With PET-MAD-S 1.6 (machine-learned potential), we obtain for ordered Si₀.₅Ge₀.₅ (space group P3m1, no. 156) a formation enthalpy of 0.01 eV per atom.
Calculations on RuRhAl₂ (space group P4/mmm, no. 123) with SevenNet-0 (machine-learned potential) yield an elastic constant C44 of 62.83 GPa.
With r2SCAN+D3(BJ), we obtain for the neutral Mo self-interstitial (Moᵢ) in ordered W₀.₅Mo₀.₅S₀.₅Se₁.₅ (space group Cm, no. 8) (supercell of 24 atoms) a calculated HOMO-LUMO energy gap ΔEHL of 0.000 eV.
Calculations on a nanosheet of silicon ditelluride (space group P3̄m1, no. 164) (1L) with DFT (LDA) yield a density of states within about 0.2 eV of the Fermi energy of 0.448 states/eV per atom.
With DFT (LDA), we obtain for the (112̄0) facet of ordered In₀.₅Al₀.₅P₀.₅As₀.₅ (space group R3m, no. 160) (slab thickness = 8.1 Å) an ionization potential (IP) of 5.51 eV.
Calculations on a (111)-oriented film of Sc₃In (approx. thickness 8 Å, Cd instead of the outermost In) with DFT-PBE yield a vacuum work function of 3.14 eV.
Calculations on Y₂Sc₃N₅ (space group I4/mmm, no. 139) with DFT-PBEsol yield a B0 of 189 GPa.
Calculations on BeAlCo₂ (space group Fm3̄m, no. 225) with PBE+rVV10L yield a Drude plasma energy ħω_p averaged over directions of 5.556 eV and a ρ0λ averaged over transport directions of 9.140 10⁻¹⁶ Ω m².
Calculations on La₂MgIn₉ (space group P3̄m1, no. 164) with DFT-PBE yield a density of states within about 0.4 eV of the Fermi energy of 0.510 states/eV per atom, a shear modulus (VRH average) of 23.66 GPa, a Young's modulus E in the Hill approximation of 60.45 GPa, a frequency of the highest optical mode at Γ in the computed cell of 142.7 cm^-1, a mixing energy relative to LaIn₃ and MgIn₃ in the Pm3̄m structure of 26.84 meV per atom and a νH of 0.277.
Calculations on Au₂CuSn₃ (space group P3̄m1, no. 164) with PET-MAD-S 1.6 (machine-learned potential) yield a formation enthalpy of -0.09 eV per atom.
With DFT-r2SCAN, we obtain for the (0 0 1) facet of MgPt₂Al (space group P2₁, no. 4) (slab thickness = 14.9 Å) a calculated Eg of 0.00 eV.
With DFT-PBEsol, we obtain for the (0001) facet of hexagonal gadolinium chloride (slab thickness = 6.1 Å) a net spin moment of 1.75 Bohr magnetons per atom.
Calculations on ordered SnS₀.₅SeTe₀.₅ (space group Pm, no. 6) with r2SCAN+D3(BJ) yield a volume of 27.3 Å3/atom.
Calculations on a neutral C vacancy defect (VC) (site 4 of 4) in Si₈C₅Ge₃ (space group P4̄, no. 81) (relative to the pure elements, supercell of 32 atoms) with PET-OMat-S (machine-learned potential) yield an E_form of 2.23 eV.
Calculations on a substitutional As impurity at the Se site (AsSe) (next to 3 Ti) in ordered Ti₀.₅Hf₀.₅Se₂ (space group P3̄m1, no. 164) (with 25% arsenic) with DFT-r2SCAN yield a density of states within about 0.4 eV of the Fermi energy of 0.346 states/eV per atom.
With LAK, we obtain for Ba2MnCoO6 (space group P-3m1) (remark: doubtful: it includes the strain energy of another functional's geometry) a formation enthalpy of -2.34 eV per atom.
With DFT-PBEsol, we obtain for a substitutional O impurity at the N site (ON) (site 1 of 3) in ordered Zr₀.₂Ti₀.₈N (space group Immm, no. 71) (with 10% oxygen) a density of states within about 0.4 eV of the Fermi energy of 0.402 states/eV per atom.
Calculations on a nanosheet of diindium pentatelluride (space group Cmc2₁, no. 36) (1L) with PET-MAD-S 1.6+D3(BJ) (machine-learned potential) yield a formation enthalpy of -0.22 eV per atom.
Calculations on ScSi2TaO8 (space group I-4m2) with DFT-PBE yield a static dielectric constant of 14.3.
Calculations on a (11-20) film of YAlO3 (about 11 Å thick, with S for the outermost O) with HSE06@PBE yield a CBM depth below vacuum of 3.66 eV.
Calculations on the (0 1 0) facet of Ti₂N₂O (space group Cmc2₁, no. 36) (slab thickness = 9.0 Å) with MACE-MPA-0 (machine-learned potential) yield a surface energy σ of 1.22 J m-2.
With DFT-PBE, we obtain for the (0 1 0) facet of ZrTi₂N₃ (space group Immm, no. 71) (slab thickness = 6.6 Å) a density of states within about 0.2 eV of the Fermi energy of 0.423 states/eV per atom.
With HSE06@PBE, we obtain for the (110) surface of Li3Sb (space group Fm-3m) (4.6 Å film) an ionization potential (IP) of 3.67 eV. Experiment gives Li3Sb (α, Na3As type, P63/mmc) an ionisation energy of 3.9 eV (photoemissive threshold).
Calculations on a neutral N vacancy (site 1 of 4) in TiNb7N8 (space group Pmm2) (32-atom cell) with DFT-PBEsol yield a density of states within about 0.4 eV of the Fermi energy of 0.315 states/eV per atom.
Calculations on cobalt ditelluride (space group Pnnm, no. 58) with RPBE yield a density of states within about 0.4 eV of the Fermi energy of 0.745 states/eV per atom.
With DFT-PBEsol, we obtain for VNbO₄ (space group Cmmm, no. 65) a volume of 10.8 Å3/atom.
With HSEsol, we obtain for ordered Hf₀.₅Zr₀.₅SSe (space group P3m1, no. 156) a calculated largest energy gap near the Fermi level of 1.071 eV and a calculated HOMO-LUMO energy gap ΔEHL of 1.071 eV.
With PBE+D3(BJ), we obtain for ordered Cd₀.₁₂₅Hg₀.₂₅Zn₀.₆₂₅S (space group Pm, no. 6) a formation enthalpy of -0.79 eV per atom.
Calculations on the (11-20) surface of Al2CS (space group R3m) (3.5 Å film) with PBE+D2 yield a calculated Eg (direct) of 1.851 eV.
Calculations on SnPb2Ge3 (space group I-4m2) with DFT (LDA) (remark: doubtful) yield a density of states within about 0.4 eV of the Fermi energy of 0.153 states/eV per atom.
With DFT (LDA), we obtain for rhombohedral graphite (carbon) (space group R3̄m, no. 166) a volume of 8.6 Å3/atom. When it is measured, the volume is 8.74 Å³/atom (diffraction).
With PET-MAD-S 1.6 (machine-learned potential), we obtain for the (112̄0) facet of NaNbSeS (space group P6̄m2, no. 187) (slab thickness = 6.8 Å) a surface energy σ of 1.11 J m-2.